Computed values

Cd<sub>2</sub>Zn<sub>2</sub>SeTe<sub>3</sub> (Pmm2); PBE0@PBE; computed maximum gap around the Fermi energy: 1.988 eV; computed HOMO-LUMO gap: 1.988 eV
Ruddlesden-Popper Sr<sub>2</sub>MnO<sub>4</sub>, neutral Cu in an interstitial position (Cu<sub>i</sub>), 28-atom simulation cell; PW91 (remark: doubtful: the moment doesn't fit the electron count, so bands are partly filled on this k-mesh); computed maximum gap around the Fermi energy: 0.368 eV; computed HOMO-LUMO gap: 0.000 eV
Mg<sub>3</sub>ZnF<sub>8</sub> (Immm); PBE+D3; computed maximum gap around the Fermi energy: 5.532 eV; computed HOMO-LUMO gap: 5.532 eV
germanium(IV) sulfide (I-42d), neutral S-site vacancy (V<sub>S</sub>), 24-atom simulation cell; HSE06@PBE; computed maximum gap around the Fermi energy: 2.540 eV; computed HOMO-LUMO gap: 2.540 eV; vs experimental value: undoped GeS2 (amorphous, glass): optical gap = 3.2 eV (approximate)
PbSrTi<sub>2</sub>O<sub>6</sub> (P4mm), Bi-for-Sr substitution (Bi<sub>Sr</sub>), substitution level 1/4; PBEsol+U (remark: doubtful: the moment doesn't fit the electron count, so bands are partly filled on this k-mesh); computed maximum gap around the Fermi energy: 2.284 eV; computed HOMO-LUMO gap: 0.000 eV; vs experimental value: Pb0.5Sr0.5TiO3 (alloy): optical gap = 3.55 eV (film)
WMo3S8 (Cm), Nb substituting for Mo (site 2 of 2), 1 in 6; r²SCAN+rVV10; computed maximum gap around the Fermi energy: 0.484 eV; computed HOMO-LUMO gap: 0.000 eV
Mg<sub>2</sub>Zn<sub>2</sub>S<sub>3</sub>Se (P3m1), neutral Mg antisite on the Zn site (Mg<sub>Zn</sub>) (next to 1 S and 3 Se), 32-atom simulation cell; PBEsol; computed maximum gap around the Fermi energy: 1.982 eV; computed HOMO-LUMO gap: 1.982 eV
4H-SiC (P63mc), neutral Si-on-C antisite (site 1 of 2), 32-atom cell; HSE06; computed maximum gap around the Fermi energy: 1.322 eV; computed HOMO-LUMO gap: 1.322 eV; vs experimental value: undoped SiC (4H polytype, P63mc): band gap = 3.26 eV
ordered In0.25Ga0.25Al0.5N (Pm, no. 6), neutral Al antisite on the In site (Al_In), 32 atoms/cell; PBEsol; computed maximum gap around the Fermi energy: 2.115 eV; computed HOMO-LUMO gap: 2.115 eV
zirconium titanate (Pmc2<sub>1</sub>), neutral Ti interstitial (Ti<sub>i</sub>), 24-atom simulation cell; r²SCANh; computed maximum gap around the Fermi energy: 2.811 eV; computed HOMO-LUMO gap: 0.824 eV; total spin moment m<sub>s</sub> of the cell: 2 Bohr magnetons; maximum atom-resolved spin moment: 0.665 Bohr magnetons; vs experimental value: undoped ZrTiO4 (alloy, Pbcn): band gap = 3.65 eV (diffuse reflectance at room temperature)
BaCa<sub>2</sub>S<sub>3</sub> (P-3m1), Br-for-S substitution (Br<sub>S</sub>) (next to 6 Ca), substitution level 1/12; LDA; computed maximum gap around the Fermi energy: 1.847 eV; computed HOMO-LUMO gap: 0.000 eV
InGaP<sub>2</sub> (Cm); HSE06; computed maximum gap around the Fermi energy: 1.684 eV; computed HOMO-LUMO gap: 1.684 eV; vs experimental value: InGaP2 (alloy, F-43m): band gap = 1.9 eV (295 K)